Calculated properties

1. TlNbO4 (space group P2/c): r²SCAN CBM effective mass 0.88 m_e
2. NaTlI2 (space group R3m, no. 160): PET-MAD-S 1.6 (machine-learned potential) C44 5.58 GPa, νH 0.322, aggregate compressional wave velocity VP 2.147 km s⁻¹, polycrystalline transverse sound velocity 1.100 km s⁻¹, θD from elastic constants 108.5 K
3. Hf2Se4I3Br (space group P1): vdW-DF-cx (remark: doubtful: it includes the strain energy of another functional's geometry) ΔE_mix vs. C2/m HfSe2I2 and C2/m HfSe2Br2 6.300 meV atom⁻¹
4. HgF (space group I4/mmm, no. 139): r2SCAN+rVV10 (remark: doubtful: two programs disagree under rVV10) calculated E_gap 1.56 eV
5. RuRh2Pt (space group I4/mmm, no. 139): r²SCAN cell volume per atom 14.0 Å3/atom
6. CaAg2TiS4 (space group I-4, no. 82): RS-DDH+SOC calculated E_gap 2.48 eV
7. VWP2 (space group P-3m1, no. 164): r2SCAN-L cell volume per atom 14.0 Å3/atom
8. KBrCl2 (space group R-3m, no. 166): PBEsol static k value 13.9
9. CsHgInCl6 (space group P312, no. 149): PBEsol softest optical mode frequency at q = 0 (negative if unstable) 35.63 cm⁻¹, orientationally averaged electronic relative permittivity εr,∞ 2.961, n∞ (orientational average) 1.721, birefringence n∥ − n⊥ relative to the optic axis -0.151
10. InGaAlVAs4 (space group Pm, no. 6), under uniaxial strain of +2.4% in the [100] direction, other dimensions fixed: r2SCAN0 calculated E_gap 2.04 eV
11. Mg2Hg4Se5Te (space group P3m1), on the lattice of Mg2Cd4Se5Te: PET-OMat-S (machine-learned potential) (remark: without LO-TO splitting) highest optical phonon frequency at Γ 271 cm⁻¹
12. cuprite Cu2O, at 2 gigapascals: PBEsol cell volume per atom 12.4 Å3/atom [expt.: Cu2O (Pn-3m) at ambient pressure: volume 12.97 Å³/atom (diffraction)]
13. CaBi2O6 (space group P-31m, no. 162), constrained to the SrBi2O6 lattice: RS-DDH calculated E_gap 2.95 eV
14. Ag2CuSiTe4 (space group I-42m), +3% uniaxial strain along [001], other dimensions held: LDA mean density of states in a window of roughly ±0.2 eV centred on EF 0.498 states/eV per atom
15. Au3In (space group Pmmn), at 6 GPa: rMS-RPBEl cell volume per atom 17.4 Å3/atom [expt.: Au3In (Pmmn) at ambient pressure: volume 17.98 Å³/atom (diffraction)]
16. RbMg4Sb3 (space group P4/mmm), at 4 GPa: MS2 cell volume per atom 27.3 Å3/atom